According to HSE03, SnIn5Ni6 (space group R32) (strained +0.75% in shear between [0001] and [1-100]) has a density of states within about 0.4 eV of the Fermi level of 0.376 states/eV per atom, an energy relative to the unstrained cell of 0.138 meV/atom and a shear stress of 0.357 GPa.
According to DFT-r2SCAN, AlPt2Sc3 (space group Immm) ((001) in-plane biaxial strain of -3%, no out-of-plane cell relaxation) has a mean distance to the nearest neighbour of 2.677 Å, a shortest distance from Al to its first shell of neighbours of 2.741 Å and a longest distance from Al to its first shell of neighbours of 3.099 Å.
At the DFT-r2SCAN level, W2Pt3 (space group I4/mmm) shows a calculated band gap of 0.00 eV.
At the DFT-HSE06 level, CdAgCaSi2 (space group I-4m2) shows a calculated band gap of 0.00 eV.
At the DFT-PBEsol level, Ga2Pd2Ge (space group P-3m1) shows a phonon-limited resistivity at 300 K of 18.1 μΩ cm.
At the HSE06@PBE level, elpasolite AlNaK2F6 shows a calculated smallest direct gap of 9.519 eV.
At the PET-OMat-S (machine-learned potential) level, AlNb4 (space group C2/m) shows a bulk modulus of 153 GPa.
According to DFT-PBEsol, TaNiGe (space group P-62m) (remark: without LO-TO splitting) has a highest zone-center phonon frequency of 287 cm-1.
According to DFT-HSE06, SrGeTeO6 (space group P312) has a calculated smallest direct gap of 5.319 eV.
At the DFT-PBEsol level, AlGa4Sb5 (space group I-4) (remark: without LO-TO splitting) shows a highest zone-center phonon frequency of 301 cm-1.
At the DFT-PBEsol level, In2V2N (space group R-3m) (remark: without LO-TO splitting) shows a highest zone-center phonon frequency of 616 cm-1.
As measured, unstrained RuGe (B20 cubic, P213) has a band gap of 0.15 eV (ceramic, electrical resistivity). According to HSE12s, B20 RuGe (space group P213) (+2% uniaxial strain along [111]) has a calculated band gap of 0.59 eV.
At the PET-MAD-S 1.6 (machine-learned potential) level, GaIn2AsSb2 (space group P-4m2) (remark: without LO-TO splitting) shows a highest zone-center phonon frequency of 221 cm-1.
According to DFT-r2SCAN, EuAgMgCa (space group F-43m) (remark: not the ground state; without LO-TO splitting) has a highest zone-center phonon frequency of 198 cm-1.
According to DFT-PBEsol, Y4P3Se (space group I4/mmm) (remark: without LO-TO splitting) has a highest zone-center phonon frequency of 317 cm-1.
At the DFT-HSE06 level, InFe2Mn (space group Fm-3m) (remark: not the ground state) shows a net magnetic moment of 2.63 μB/atom.